DFT results

Q: What does DFT-PBE give for Cd3ZnS4 in Pm (+1% biaxial strain in the (001) plane, other dimensions held)?
A: The hole mass (harmonic mean over directions) is 0.337 m_e.

Task: estimate the MACE-MPA-0+D3(BJ) (machine-learned potential) result for Zn5C2Te in P-62m ((0001) plane strained biaxially by -1%).
Answer: energy relative to the unstrained cell 1.256 meV/atom and mean in-plane stress, positive in tension -1.173 GPa

Task: estimate the DFT-PBEsol result for α-Sn in Fd-3m (remark: doubtful).
Answer: density 5.646 g/cm³
As measured, it has a density of 5769 kg/m³ (α (grey tin), cubic).

Task: estimate the DFT (r2SCAN) result for Pb2SnHgTe4 in I4/mmm (remark: doubtful).
Answer: density of states within about 0.4 eV of the Fermi level 0.238 states/eV per atom

Q: What does DFT-PBEsol give for In5As3Sb2 in Imm2 (remark: doubtful: it includes the strain energy of another functional's geometry)?
A: The formation energy is -0.13 eV per atom.

Task: estimate the DFT-PBEsol result for zinc-blende AlP in F-43m ((110) plane strained biaxially by -2%).
Answer: lowest optical phonon at the zone centre (negative if imaginary) 445.7 cm⁻¹

Q: What does DFT (r2SCAN) give for Ni2PdCo2 in R-3m (at a pressure of 20 GPa)?
A: The volume is 10.8 Å³ per atom.

Q: What does DFT-PBEsol give for PtRh in P-6m2 (at a pressure of 8 GPa)?
A: The lattice constant a is 2.693 Å, the lattice constant c is 4.449 Å, the density is 17.70 g/cm³, the mean distance to the nearest neighbour is 2.693 Å and the mean distance from the Rh site to its 12 nearest neighbours is 2.704 Å.

Q: What does DFT (LDA) give for NiCo4Fe5 in P4/mmm (in the unit cell of Fe5Co4Pt)?
A: The density of states within about 0.2 eV of the Fermi level is 1.008 states/eV per atom, the spin polarisation near the Fermi level is -65.37 % and the largest spin moment on one atom is 2.656 μB.

Task: estimate the PET-OMat-S (machine-learned potential) result for Cu2OS in R-3m.
Answer: shear modulus (Hill average) 42.20 GPa, Young's modulus (Hill average) 114.4 GPa, Poisson's ratio (Hill average) 0.355, longitudinal speed of sound in a polycrystal 5.515 km/s, transverse speed of sound in a polycrystal 2.613 km/s and elastic Debye temperature 384.8 K

Task: estimate the PBE+D3(BJ) result for demicheleite-(Br) (BiSBr) in Pnma.
Answer: lattice constant a 8.153 Å, lattice constant b 4.054 Å, lattice constant c 9.730 Å, density 6.629 g/cm³, mean distance to the nearest neighbour 2.769 Å and shortest distance from Bi to its first shell of neighbours 2.630 Å
Experiment gives BiSBr (Pnma) a = 8.02, b = 4.01, c = 9.7 Å (diffraction, on the paper's own axes) and a density of 6.83 g/cm³ (298 K, X-ray).

Task: estimate the DFT-PBEsol result for NbTaAl2O8 in Cm.
Answer: transverse speed of sound in a polycrystal 3.861 km/s and elastic Debye temperature 565.6 K

Task: estimate the DFT-PBEsol result for SnFe2 in Cmmm.
Answer: density of states within about 0.4 eV of the Fermi level 1.053 states/eV per atom and largest spin moment on one atom 1.744 μB

Q: What does GFN1-xTB (tight binding) give for MoSeS in P-6m2 (remark: doubtful: it relaxed to a cell whose proportions differ from the given one's by over 8%)?
A: The volume is 19.1 Å³ per atom.

Q: What does DFT-PBEsol give for SnMgN2 in P3m1?
A: The shear modulus (Hill average) is 57.37 GPa, the Young's modulus (Hill average) is 148.9 GPa, the elastic constant C11 is 217.8 GPa, the elastic constant C12 is 93.81 GPa, the elastic constant C13 is 71.56 GPa and the elastic constant C33 is 199.0 GPa.

Q: What does DFT (r2SCAN) give for CuAg2Mo2 in I4mm (remark: doubtful: it includes the strain energy of another functional's geometry)?
A: The formation energy is 0.44 eV per atom.

Task: estimate the SevenNet-l3i5 (machine-learned potential) result for Al4NiCu2Ir in Pmm2.
Answer: volume 13.1 Å³ per atom

Task: estimate the DFT-PBEsol result for Al2ScLaO6 in I-42m.
Answer: electron effective mass 1.32 electron masses

Q: What does PBE+D3(BJ) give for SiC in P3m1 (remark: doubtful: it includes the strain energy of another functional's geometry)?
A: The energy relative to the P63mc structure is 1.00 meV/atom.

Task: estimate the DFT-PBEsol result for Zn5S2Te3 in R3m.
Answer: lattice constant a 4.098 Å, lattice constant c 50.18 Å, density 5.282 g/cm³, mean distance to the nearest neighbour 2.442 Å, shortest distance from Zn to its first shell of neighbours 2.311 Å and longest distance from Zn to its first shell of neighbours 2.625 Å

Q: What does DFT-PBEsol give for a two-dimensional crystal of SnCuO2 (uniaxial ΔL/L_0 = +1.6% along the in-plane direction orthogonal to a shortest lattice vector) (remark: doubtful)?
A: The work function is 5.32 eV.

Task: estimate the WC result for Mg2Li2CS in P4mm.
Answer: formation energy -0.31 eV per atom

Task: estimate the r2SCAN+rVV10 result for ZrRuS4 in Cmmm (at a pressure of 2.5 GPa).
Answer: density of states within about 0.2 eV of the Fermi level 0.528 states/eV per atom

Task: estimate the vdW-DF-C09 result for Ni2GeO4F2 in Pnma.
Answer: magnetic moment 0.22 μB per atom